TcLi2O3 (C2/m) / r²SCAN / highest magnetic moment on any atom: 1.29 μ_B / magnetisation μ0M: 0.00 T
Zn2EuP2 (P-3m1) / r²SCAN (remark: the magnetic order is undecided) / highest magnetic moment on any atom: 6.79 μ_B / magnetisation μ0M: 0.83 T / magnitude of the spin polarisation P at the Fermi energy: 100 % / min(E_non-FM) − EFM: 4 meV per magnetic atom; vs experiment: saturation moment per atom 1.36 μB (trigonal CaAl2Si2-type, single crystal, 2 K, SQUID magnetisation isotherm)
Ni2MnP2 (I4/mmm) / r2SCAN+rVV10 / highest magnetic moment on any atom: 4.19 μ_B / magnetisation μ0M: 0.00 T / magnitude of the spin polarisation P at the Fermi energy: 0.0 % / min(E_non-FM) − EFM: -7.5 meV per magnetic atom
EuPt4Ge2 (Cmmm) / r²SCAN / highest magnetic moment on any atom: 6.76 μ_B / magnetisation μ0M: 0.67 T / magnitude of the spin polarisation P at the Fermi energy: 30 % / min(E_non-FM) − EFM: 4 meV per magnetic atom
CoLiF4 (I4_1md) / r²SCAN / highest magnetic moment on any atom: 3.03 μ_B / magnetisation μ0M: 0.00 T / min(E_non-FM) − EFM: -40 meV per magnetic atom; vs experiment: CoLiF4 (P21/c): ordered moment 3.62 μB (for Co, 2 K, neutron powder diffraction)
YMn3Al4O12 (Im-3) / r²SCAN / highest magnetic moment on any atom: 3.28 μ_B / magnetisation μ0M: 0.00 T / min(E_non-FM) − EFM: -18 meV per magnetic atom
Ir3CoFe4 (P4/mmm) / r²SCAN / highest magnetic moment on any atom: 3.32 μ_B / magnetisation μ0M: 0.00 T / magnitude of the spin polarisation P at the Fermi energy: 0.0 % / min(E_non-FM) − EFM: -30 meV per magnetic atom
RhHgF6 (R-3) / r²SCAN (remark: the magnetic order is undecided) / highest magnetic moment on any atom: 0.58 μ_B / magnetisation μ0M: 0.00 T / min(E_non-FM) − EFM: 0.0 meV per magnetic atom